First-principles data

Cs2SnI6 in Fm-3m, -0.5% biaxial strain in the (110) plane by PBE+D3 => volume 47.0 Å3/atom [observed: unstrained Cs2SnI6 (Fm-3m): volume 43.67 Å³/atom (293 K, diffraction)]
ZnCd₂S₂Se in I4̄m2, no. 119, (001) in-plane biaxial strain of +1%, no out-of-plane cell relaxation by PET-OMat-S (machine-learned potential) => softest optical mode frequency at q = 0 (negative if unstable) 46.29 cm^-1
VTaO₄ in P2₁/c, no. 14 by LAK => magnetic moment per atom 0.33 μ_B/atom
InAlPAs in Pmm2, +1.5% biaxial strain in the (001) plane by PBE0@PBE => calculated band-gap energy 2.20 eV
ZnFe₃ in Pm3̄m, no. 221, cell parameters taken from Fe₃Ag by DFT (PBEsol) => density of states within about 0.2 eV of the Fermi energy 0.767 states/eV per atom, avg. Fermi velocity vF 2.787 10⁵ m/s, spin polarization around the Fermi energy -55.26 %, VRH shear modulus G 44.37 GPa, modulus of elasticity (Hill average) 118.3 GPa, elastic tensor component C11 134.8 GPa
SnInAu in Cm, no. 8 by DFT (PBEsol) (remark: doubtful) => avg. Fermi velocity vF 10.59 10⁵ m/s
FeNi2 in I4/mmm, +2.4% biaxial strain in the (001) plane by EAM (force field) => volume 10.7 Å3/atom
WBaO₃ in Pm3̄m, no. 221 by DFT (PBEsol) => softest optical mode frequency at q = 0 (negative if unstable) 122.2 cm^-1
SnSrN₂ in P4/nmm, no. 129 by DFT (PBE) => mass per unit volume 5.680 g/cm^3, mean NN distance 2.192 Å, unit-cell parameter a 4.017 Å, lattice parameter c 8.490 Å, ⟨dNN⟩ (Sn site, 5-fold coordination) 2.173 Å
Sn₈AuSb in C222, no. 21, -0.75% equibiaxial strain in (001) by DFT (PBE) => longest Au–X distance (X = first-shell neighbor) 2.935 Å, strain perpendicular to the (001) plane 0.833 %
CdZn2OTe2 in Cm by r2SCAN meta-GGA => softest optical mode frequency at q = 0 (negative if unstable) -78.88 cm^-1
Ru₃LaSi₂ in P6/mmm, no. 191 by DFT (PBE) => volume 17.0 Å3/atom [observed: Ru3LaSi2 (P63/m): volume 16.55 Å³/atom (diffraction)]
ScLuAl2O6 in P4/mmm by SevenNet-0 (machine-learned potential) => E_f -3.03 eV per atom
2H-Ag by r2SCAN meta-GGA (remark: doubtful) => avg. Fermi velocity vF 14.20 10⁵ m/s
AuGaS2 in P-6m2 by PBE+D3(BJ) (remark: without LO-TO splitting) => highest-frequency Γ mode without LO–TO splitting 317 cm^-1
ordered Ga₁.₅Al₀.₅O₃ in R3, no. 146, uniaxial [0001] strain of +0.75% by HSE06@PBE => calculated lowest direct bandgap 5.168 eV [observed: Ga1.5Al0.5O3 (alloy, monoclinic beta, C2/m): band gap 5.15 eV (film, XPS energy loss onset)]
ordered PdGe₀.₂₅Si₀.₇₅ in R3, no. 146 by LAK => density of states within about 0.2 eV of the Fermi energy 0.284 states/eV per atom
ordered TiNCl₀.₅Br₀.₅ in Pmm2, no. 25, -0.75% equibiaxial strain in (001) by DFT-LDA => softest optical mode frequency at q = 0 (negative if unstable) 80.49 cm^-1
AlBaGeH in P3m1, no. 156, uniaxial [0001] strain of -2.25% by PBE0@PBE => calculated band-gap energy 1.61 eV
Al₇Cu₃Co₄ in P3m1, no. 156, uniaxial [112̄0] strain of -0.8% by DFT (PBE) => volume 13.2 Å3/atom
ReLa₃O₈ in Cmcm, no. 63, uniaxial [100] strain of -0.5% by DFT (PBEsol) => longest Re–X distance (X = first-shell neighbor) 1.956 Å, average lateral strain 0.203 %
Sc4Al3N7 in R-3m by DFT (PBEsol) => volume 10.0 Å3/atom
Zn2HgS2Se in P3m1 by DFT (PBEsol) (remark: doubtful) => elastic tensor component C44 16.83 GPa, Poisson's ratio νH in the Hill approximation 0.355, longitudinal wave velocity of the polycrystalline aggregate 3.948 km s⁻¹, vt (polycrystal) 1.872 km s⁻¹, elastic-constant Debye temperature TD 223.2 K
β-SiC by MACE-MPA-0 (machine-learned potential) (remark: doubtful: it includes the strain energy of another functional's geometry) => E_f -0.28 eV per atom [observed: formation enthalpy -65.3 kJ/mol (β, cubic, 298 K)]
ordered In₀.₇₅Al₀.₂₅N in Pm, no. 6 by DFT (PBEsol) => calculated band-gap energy 0.37 eV
TaTiC2 in R-3m, -1.2% uniaxial strain along [1-100] by DFT (PBE) => calculated band-gap energy 0.00 eV
Fe₇Mn in P2/m, no. 10 by MEAM (force field) => softest optical mode frequency at q = 0 (negative if unstable) 93.69 cm^-1
ordered Sn₀.₇₅Ge₀.₂₅Se in Pm, no. 6, +0.5% equibiaxial strain in (001) by HSE06@PBE => calculated lowest direct bandgap 1.430 eV
PdK₂Cl₄ in P4/mmm, no. 123, +0.75% equibiaxial strain in (001) by PET-OMAD-S+D3(BJ) (machine-learned potential) (remark: without LO-TO splitting) => highest-frequency Γ mode without LO–TO splitting 335 cm^-1 [observed: unstrained PdK2Cl4 (P4/mmm): highest zone-centre phonon 332 cm⁻¹ (powder, far-infrared spectrum)]
PbFBr in P4/nmm by r2SCAN meta-GGA => mean NN distance 2.766 Å
Al4C2Sn in R3m by PET-MAD-S 1.6 (machine-learned potential) (remark: without LO-TO splitting) => highest-frequency Γ mode without LO–TO splitting 813 cm^-1
ordered Sc₀.₅In₀.₅N in R3̄m, no. 166 by WC => average electron effective mass 0.70 m_0